We ran PW91 on α-Ta2C (P-3m1, #164) (+2% biaxial strain parallel to (0001)) and found that its volume is 14.4 Å3/atom. Experimentally, unstrained Ta2C (P-3m1) has a volume of 13.77 Å³/atom (293 K, diffraction).